Calculated properties

trigonal PbZn₅STe₅ (P3m1, #156) / PET-MAD-S 1.6 (machine-learned potential) / ΔHf -0.5 eV atom⁻¹
cubic BaSnO3 (Pm-3m) / PBE+D3(BJ) (remark: doubtful: it includes the strain energy of another functional's geometry) / ΔHf -2.2 eV atom⁻¹
rhombohedral CuIrNiAl (R3m, #160) / DFT (LDA) (remark: doubtful: it includes the strain energy of another functional's geometry) / ΔHf -0.2 eV atom⁻¹
hexagonal SnC₆ (P6/mmm, #191) / DFT (LDA) (remark: doubtful: it includes the strain energy of another functional's geometry) / ΔHf 0.5 eV atom⁻¹
hexagonal InGaSe₂ (P6̄m2, #187) / LAK (remark: doubtful: it includes the strain energy of another functional's geometry) / ΔHf -0.7 eV atom⁻¹
Cd2SSe (R-3m) / DFT-PBEsol / ΔHf -0.5 eV atom⁻¹
orthorhombic PbCdSSe (Pmm2, #25) / PET-OMAD-S (machine-learned potential) / ΔHf -0.5 eV atom⁻¹
cubic AuHg₃ (Pm3̄n, #223) / DFT-r2SCAN / ΔHf 0.1 eV atom⁻¹
Sn3Ge2SiN8 (Pm) / AM05 / ΔHf 0.0 eV atom⁻¹
Pb5Si3C2 (Cm) / DFT-PBE / ΔHf 0.5 eV atom⁻¹
MnSiS3, sheet / rev-vdW-DF2 / ΔHf -0.5 eV atom⁻¹
tetragonal HgBrI (P4̄m2, #115) / RPBE+D3 (remark: doubtful: it includes the strain energy of another functional's geometry) / ΔHf -0.4 eV atom⁻¹
rhombohedral PbGePAs (R3m, #160) / PBE+D3(BJ) / ΔHf 0.1 eV atom⁻¹
monoclinic Al₆N₅P (Cm, #8) / DFT-r2SCAN (remark: doubtful: it includes the strain energy of another functional's geometry) / ΔHf -1.3 eV atom⁻¹
orthorhombic Y₄InN₅ (Immm, #71) / PET-OMat-S (machine-learned potential) / ΔHf -1.4 eV atom⁻¹
MgZnO2 (P3m1), P3m1 order with 17% unlike pairs / DFT-PBE / ΔHf -2.1 eV atom⁻¹
orthorhombic MgSiP₂O₈ (Amm2, #38) / MACE-MPA-0+D3(BJ) (machine-learned potential) / ΔHf -2.5 eV atom⁻¹
orthorhombic Er₂Mn₇P₄ (Pmn2₁, #31) / DFT-PBE / ΔHf -0.7 eV atom⁻¹
VO2(B) (C2/m) / DFT-r2SCAN (remark: doubtful: it includes the strain energy of another functional's geometry) / ΔHf -2.7 eV atom⁻¹; vs experiment: VO2 (P21/c): formation enthalpy -738 kJ/mol, or -2.55 eV/atom (298 K)
cubic AsCu₃ (Pm3̄m, #221) / r²SCAN+SOC / ΔHf 0.0 eV atom⁻¹; vs experiment: AsCu3 (phase not stated): formation enthalpy -2.8 kcal/mol (298 K)
orthorhombic Ba₂SrTi₃O₉ (Cmmm, #65) / MACE-MPA-0+D3(BJ) (machine-learned potential) / ΔHf -3.3 eV atom⁻¹
cubic ruthenium monosilicide (Fm3̄m, #225) / PET-OMAD-S (machine-learned potential) / ΔHf 0.0 eV atom⁻¹; vs experiment: RuSi (phase not stated): formation enthalpy -15.9 kcal/mol, or -0.345 eV/atom (298 K)
beta-tin-type InSb (I-4m2) / DFT-PBEsol / ΔHf 0.0 eV atom⁻¹; vs experiment: InSb (F-43m): formation enthalpy -31.13 kJ/mol (298 K)
beta-NaS (P63/mmc) / DFT-PBEsol / ΔHf -0.9 eV atom⁻¹; vs experiment: formation enthalpy -398 kJ/mol for Na2S2 (powder, 298.15 K, experimental value quoted from the National Bureau of Standards tables)